{"compound": "tetragonal CrAu3", "space_group": "I4/mmm, #139", "method": "PBEsol", "volume per atom [Å³ per atom]": 16.3}
{"compound": "SiC", "space_group": "Imm2", "method": "r2SCAN+rVV10", "volume per atom [Å³ per atom]": 14.2, "experiment": "SiC (R3m): volume = 10.35 Å³/atom (diffraction)"}